AlPt (Pm-3m, cubic), fixed ScPt cell
functional: GGA-PBEsol
remark: doubtful
average band velocity magnitude at E_F: 9.652 10⁵ m/s

ordered Zn0.75Hg0.25S (P-43m, cubic)
functional: GGA-PBEsol
ρ_calc: 5.273 g/cm^3
average nearest-neighbor distance: 2.357 angstrom
lattice parameter a: 5.488 angstrom
average distance between Zn and its 4 nearest neighbours: 2.335 angstrom
average distance between Hg and its 4 nearest neighbours: 2.512 angstrom

wurtzite zinc sulphide (P6_3mc, hexagonal), under 2.5 GPa pressure
functional: mBJ
electron effective mass: 0.27 m_0
expt.: ZnS (P63mc) at ambient pressure: electron mass 0.28 m_e (experimental value quoted from Madelung's 1992 compilation)

fluorite-type strontium fluoride, under 15 GPa pressure
functional: GGA-PBEsol
lattice parameter a: 5.478 angstrom
ρ_calc: 5.074 g/cm^3
average nearest-neighbor distance: 2.372 angstrom
minimum first-shell distance around F: 2.372 angstrom
maximum first-shell bond length around fluorine: 2.372 angstrom
volume change: -13.55 %
expt.: SrF2 (Fm-3m) at ambient pressure: a = 5.78 Å; SrF2 (fluorite, Fm-3m) at ambient pressure: density 4.24 g/cm³

zinc-blende BeSe (F-43m), +1.5% uniaxial strain along [111]
functional: RPBE
theoretical bandgap: 3.81 eV
expt.: unstrained BeSe (F-43m): band gap 4.0 eV

hexagonal InGaO3 (P6_3/mmc, hexagonal), under 6 GPa pressure
functional: GGA-PBEsol
V/N: 11.2 Å3/atom
expt.: InGaO3 (P63/mmc) at ambient pressure: volume 11.42 Å³/atom (diffraction)

γ-TiCu (P4/nmm, tetragonal), under biaxial strain of -2.4% in the (110) plane
functional: GGA-PBE
theoretical bandgap: 0.00 eV

Ruddlesden-Popper strontium orthotitanate (I4/mmm, tetragonal), under biaxial strain of -2% in the (001) plane
functional: GW (G₀W₀@PBE)
theoretical smallest direct gap: 4.109 eV

BaGaGeH (P3m1, trigonal)
functional: GGA-PBEsol
elastic stiffness constant C33: 63.89 GPa
elastic stiffness constant C44: 43.73 GPa
ν_H: 0.187
speed of sound (longitudinal, polycrystalline): 4.226 km/s
transverse sound velocity v_t of the polycrystalline aggregate: 2.621 km/s
Debye temperature Θ_D from the average sound velocity: 314.7 K

Li2AuSn (F-43m, cubic), under 4 GPa pressure
functional: TPSS
V/N: 16.3 Å3/atom
expt.: Li2AuSn (F-43m) at ambient pressure: volume 16.68 Å³/atom (diffraction)

hcp rhenium (P6_3/mmc, hexagonal)
functional: LAK
V/N: 15.0 Å3/atom
expt.: volume 14.71 Å³/atom (diffraction)

YGaN2 (P3m1, trigonal), under biaxial strain of -0.75% in the (11-20) plane
functional: GGA-PBEsol
bulk elastic modulus: 133 GPa

ZrW3N4 (Pm-3m, cubic)
functional: r²SCAN
remark: doubtful
density of electronic states g(E) within roughly 0.2 eV on either side of the Fermi level: 0.551 states/eV per atom

L12 scandium trialuminide (Pm-3m, cubic), under biaxial strain of -1.5% in the (110) plane
functional: r²SCAN
V/N: 16.7 Å3/atom

ω-titanium
functional: MEAM (force field)
energy relative to hcp: 143.6 meV/atom

ZnHgSe2 (P3m1)
functional: PET-OMat-S (machine-learned potential)
enthalpy of formation: -0.42 eV/atom

wurtzite zinc(II) oxide, (0001) biaxial strain, ε_∥ = +2.25%, ε_⊥ = 0
functional: GGA-PBE
theoretical smallest direct gap: 0.675 eV
expt.: unstrained ZnO (P63mc): band gap 3.37 eV (powder, 10 K, photoluminescence)

α-quartz silicon dioxide, ε_[0001] = +1.2%, uniaxial
functional: BKS (force field)
elastic strain energy: 0.578 meV/atom
uniaxial stress (+ tensile, − compressive): 1.206 GPa

strontium disilicide (R-3m, rhombohedral)
functional: GGA-PBEsol
intrinsic resistivity at 300 K: 33.4 μΩ-cm

Ru2Al3 (I4/mmm, tetragonal)
functional: r²SCAN
orientationally averaged unscreened plasma frequency: 4.392 eV
Drude ħω_p (ab-plane component): 4.933 eV
Drude plasma frequency for light polarized along c: 3.033 eV
orientation-averaged ρλ product: 17.02 10⁻¹⁶ Ω m²
resistivity–mean free path product in the basal plane: 13.80 10⁻¹⁶ Ω m²
ρ × λ parallel to the c axis: 31.91 10⁻¹⁶ Ω m²

rock-salt sodium bromide
functional: LDA
remark: without LO-TO splitting
highest-frequency Γ mode without LO–TO splitting: 156 1/cm
expt.: NaBr (Fm-3m): highest zone-centre phonon 135 cm⁻¹ (film, far-infrared transmission)

GaAl2N3 (P3m1, trigonal)
functional: HSE
theoretical smallest direct gap: 4.314 eV
expt.: GaAl2N3 (alloy, P63mc): band gap 4.87 eV (film, optical transmittance and reflectance)

w-aluminum nitride, under biaxial strain of +3% in the (0001) plane
functional: GGA-PBEsol
speed of sound (longitudinal, polycrystalline): 10.09 km/s
transverse sound velocity v_t of the polycrystalline aggregate: 6.013 km/s
Debye temperature Θ_D from the average sound velocity: 893.9 K
expt.: unstrained AlN (P63mc): transverse speed of sound 6360 m/s, Debye temperature 1150 K (298 K); unstrained AlN (wurtzite, P63mc): longitudinal speed of sound 10127 m/s

Ca2AsBr (R-3m, rhombohedral)
functional: HSE06@PBE
theoretical smallest direct gap: 2.259 eV

Na4IF3 (Pm-3m, cubic)
functional: PET-OMAD-S (machine-learned potential)
Debye temperature Θ_D from the average sound velocity: 290.8 K

In2Ni (I4/mcm, tetragonal)
functional: r²SCAN
remark: doubtful
density of electronic states g(E) within roughly 0.2 eV on either side of the Fermi level: 0.417 states/eV per atom

YP6 (Pm-3m, cubic)
functional: PET-OMat-S (machine-learned potential)
lowest ω_opt(Γ) (< 0 if imaginary): -173.5 1/cm

cubic rubidium selenide
functional: PBEsol0
theoretical bandgap: 3.25 eV

In3P2As (I-4m2, tetragonal)
functional: GGA-PBE
hole effective mass (harmonic mean over directions): 0.067 m_0

ordered Mg0.75Zn0.25O (Pm-3m, cubic), under biaxial strain of -3% in the (001) plane
functional: GGA-PBE
remark: doubtful
hole effective mass (harmonic mean over directions): 0.864 m_0

PtCu3 (Pm-3m)
functional: MEAM (force field)
remark: without LO-TO splitting
highest-frequency Γ mode without LO–TO splitting: 201 1/cm

β-tin(II) telluride
functional: GGA-PBEsol
lattice parameter a: 6.278 angstrom
ρ_calc: 6.612 g/cm^3
average nearest-neighbor distance: 3.139 angstrom
expt.: a = 6.32 Å (room-temperature powder XRD), density 6.45 g/cm³ (cubic)